First-principles data

| crystal | space group | case | theory | remark | result | experiment |
|---|---|---|---|---|---|---|
| Ti<sub>2</sub>AlC MAX phase | No. 194 | - | optB86b-vdW | - | net magnetic moment 0.00 μB per atom | - |
| ErPO<sub>4</sub> | No. 141 | - | vdW-DF3-opt2 | - | formation energy -3.23 eV per atom | formation enthalpy = -1985 kJ/mol (powder, 298 K, oxide-melt drop solution calorimetry) |
| SrGa2O4 | P21/c | - | B3LYP | - | computed least direct gap 5.10 eV | - |
| CeWO<sub>4</sub>Cl | No. 7 | - | DFT-r2SCAN | - | cohesive energy 6.33 eV per atom | - |
| Cs1 O12 Se2 Ta3 | P-3m1 | - | r2SCAN0 | - | lattice constant a 5.520 Å; lattice constant c 10.622 Å | a = 5.515, c = 10.571 Å (293 K, diffraction) |
| AlB2-type ScB<sub>2</sub> | No. 191 | - | r2SCANh | - | volume 10.0 Å³ per atom | volume = 10.08 Å³/atom (diffraction) |
| NiTa2O6 | P42/mnm | - | DFT-r2SCAN | - | volume 11.3 Å³ per atom | volume = 11.33 Å³/atom (diffraction) |
| NaCl-type KH | - | - | DFT (LDA) | - | volume 20.4 Å³ per atom | volume = 23.15 Å³/atom (diffraction) |
| goslarite (ZnSO<sub>4</sub>·7H<sub>2</sub>O) | - | - | r2SCAN+D3 | - | lattice constant a 6.667 Å; lattice constant b 11.739 Å; lattice constant c 11.873 Å | - |
| stolzite (PbWO<sub>4</sub>) | - | - | r2SCAN, Reuss's bound at 300 K | - | bulk modulus 70 GPa | bulk modulus = 64 GPa (scheelite type, 298 K, K' fixed at 4) |
| Pd3P2S8 | P-3m1 | on the r2SCAN+rVV10 structure | CAM-B3LYP | - | computed least direct gap 5.68 eV | - |
| CdO | Fm-3m | - | DFT (LDA) | - | lattice constant a 4.634 Å | a = 4.695 Å (cubic) |
| α-TeO<sub>2</sub> | No. 92 | - | vdW-DF2 | - | volume 16.6 Å³ per atom | volume = 14.70 Å³/atom (diffraction) |
| K<sub>2</sub>Au<sub>2</sub>SnS<sub>4</sub> | No. 2 | - | HSE06, corrected for spin-orbit coupling | it relaxed far from the starting structure | formation energy -0.77 eV per atom | - |
| wulfenite (PbMoO4) | I41/a | - | r2SCAN+rVV10 | - | lattice constant a 5.428 Å; lattice constant c 11.965 Å | a = 5.435, c = 12.11 Å (wulfenite) |
| marcasite-type RuSb<sub>2</sub> | - | - | r2SCAN0 | - | computed least direct gap 1.69 eV | smallest direct gap = 0.79 eV (orthorhombic marcasite-type, single crystal, along c, infrared reflectivity) |
| Ru<sub>2</sub>TiSi | No. 225 | - | DFT-HSE06 | - | formation energy -1.18 eV per atom | - |
| TaCl<sub>4</sub> | No. 12 | - | DFT-HSE06 | - | lattice constant a 13.514 Å; lattice constant b 6.783 Å; lattice constant c 8.796 Å; cell angle β 130.48 degrees | a = 11.898, b = 6.775, c = 8.145 Å (diffraction cell quoted from ICSD 402406, on the paper's own axes) |
| MnPt | P4/mmm | - | revPBE | - | volume 14.9 Å³ per atom | volume = 14.66 Å³/atom (diffraction) |
| alpha-Li<sub>3</sub>BO<sub>3</sub> | - | - | HSE06+D3 | - | computed band gap 7.61 eV | - |
| rock-salt RbBr | Fm-3m | - | DFT-PBE | - | highest phonon at Γ with LO-TO splitting 116 cm⁻¹; LO phonon at Γ 116 cm⁻¹ | zone-centre LO phonon = 127 cm⁻¹ (infrared reflectivity oscillator fit) |
| zincochromite (ZnCr<sub>2</sub>O<sub>4</sub>) | - | - | HSE06+D3 | - | static dielectric constant 9.0 | - |
| Ba(N<sub>3</sub>)<sub>2</sub> | No. 11 | - | revPBE+D3 | - | lattice constant a 5.521 Å; lattice constant b 4.395 Å; lattice constant c 9.809 Å; cell angle β 99.54 degrees | a = 5.448, b = 4.399, c = 9.613 Å (single crystal, single-crystal X-ray diffraction, on the paper's own axes) |
| ilmenite-type NiTiO<sub>3</sub> | - | - | BLYP | - | formation energy -2.20 eV per atom | formation enthalpy = -1202 kJ/mol (298 K, Kubaschewski's thermochemical tables) |
| tetragonal TlSe | - | r2SCAN+rVV10 optimized structure | G0W0@r2SCAN, plus r2SCAN's shift by spin-orbit coupling | - | computed band gap 0.68 eV | band gap = 0.74 eV (298 K) |
| CsYCdSe<sub>3</sub> | No. 63 | - | optB86b-vdW | - | lattice constant a 4.247 Å; lattice constant b 15.838 Å; lattice constant c 11.064 Å | a = 4.239, b = 15.819, c = 11.064 Å (153 K, diffraction, on the paper's own axes) |
| antifluorite K2Se | Fm-3m | on the r2SCAN+rVV10 structure | DFT-HSE06 | - | computed band gap 3.06 eV | - |
| Cr2O3 | R-3c | - | r2SCAN+rVV10 | the highest of several in any direction; with HSE06's ε∞ | LO phonon at Γ 755 cm⁻¹ | - |
| Cr<sub>2</sub>GeC MAX phase | - | - | vdW-DF3-opt2 | - | lattice constant a 2.931 Å; lattice constant c 11.902 Å | a = 2.95, c = 12.08 Å (MAX phase) |
| α-As<sub>2</sub>Te<sub>3</sub> | - | - | DFT-PBE | - | formation energy -0.01 eV per atom | formation enthalpy = -38 kJ/mol, or -0.0788 eV/atom |
| K<sub>2</sub>AgIn<sub>3</sub>Se<sub>6</sub> | No. 15 | r2SCAN+rVV10 optimized structure | r2SCANh | - | computed least direct gap 2.17 eV | - |
| HgCl | No. 139 | - | revTPSS | - | volume 28.8 Å³ per atom | volume = 27.35 Å³/atom (diffraction) |